Computed values

## Hf3SiCN3 in P4mm
rSCAN results
remark: doubtful: it includes the strain energy of another functional's geometry
heat of formation: -1.21 eV per atom

## TiPbN2 in P-6m2, #187
SevenNet-l3i5 (machine-learned potential) results
heat of formation: -0.02 eV per atom

## CrB-type SrSi in Cmcm
PET-MAD-S 1.6 (machine-learned potential) results
heat of formation: -0.56 eV per atom
observed: formation enthalpy -103.4 kJ/mol (powder, 298 K, Knudsen effusion mass spectrometry and weight loss)

## Ba2H3NS6 in P-62m, #189
MACE-MPA-0 (machine-learned potential) results
heat of formation: -0.61 eV per atom

## SrCaGaNbO6 in I-4
r²SCAN results
heat of formation: -3.00 eV per atom

## ZrLaNO2 in I212121, #24
optB88-vdW results
remark: doubtful: it includes the strain energy of another functional's geometry
heat of formation: -3.10 eV per atom

## RuSnSe4 in Cmmm, #65
GGA-PBE results
heat of formation: -0.06 eV per atom

## Y2Ni3PCl in R3m
GGA-PBE results
heat of formation: -0.63 eV per atom

## CrB (chromium monoboride) in Pnma, #62
GGA-PBEsol results
heat of formation: -0.54 eV per atom
observed: CrB (Cmcm): formation enthalpy -75.31 kJ/mol (298 K)

## Sc2Te2Se in I-4m2, #119
r²SCAN results
remark: doubtful: it includes the strain energy of another functional's geometry
heat of formation: -1.27 eV per atom

## Nb4CAs3 in P3m1, #156
PET-MAD-S 1.6 (machine-learned potential) results
heat of formation: -0.55 eV per atom

## δ-Ni3Nb
PET-OMat-S (machine-learned potential) results
heat of formation: -0.29 eV per atom
observed: formation enthalpy -0.33 eV per atom (give or take 0.049, by calorimetry)

## MoWS2Se2 in P-6m2, #187
PET-OMAD-S+D3(BJ) (machine-learned potential) results
heat of formation: -0.83 eV per atom

## Ni2YP2C in I4/mmm, #139
GGA-PBE results
heat of formation: -0.61 eV per atom

## CuIr in R-3m, #166
r²SCAN results
heat of formation: 0.09 eV per atom

## PdMnSbBi in P3m1, #156
PET-OMat-S (machine-learned potential) results
heat of formation: -0.12 eV per atom

## CrTiWN3 in P-3m1
LDA results
remark: doubtful: it includes the strain energy of another functional's geometry
heat of formation: -1.05 eV per atom

## SrPbSn2O6 in P4/mmm
GGA-PBE results
heat of formation: -1.74 eV per atom

## Laves phase Bi2Rb
GGA-PBEsol results
heat of formation: -0.31 eV per atom

## Ta3Hf2N5 in R-3m, #166
MACE-MPA-0 (machine-learned potential) results
heat of formation: -1.30 eV per atom

## Al5CuPt2IrCo in Pm, #6
GGA-PBE results
remark: doubtful: it includes the strain energy of another functional's geometry
heat of formation: -0.69 eV per atom

## TiMoHfN3 in P3m1, #156
PET-OMat-S (machine-learned potential) results
heat of formation: -1.25 eV per atom

## In2TeS in R-3m, #166
LDA results
remark: doubtful: it includes the strain energy of another functional's geometry
heat of formation: -0.43 eV per atom

## Pb4SeSTe2 in P4/mmm, #123
GGA-PBE results
remark: doubtful: it includes the strain energy of another functional's geometry
heat of formation: -0.42 eV per atom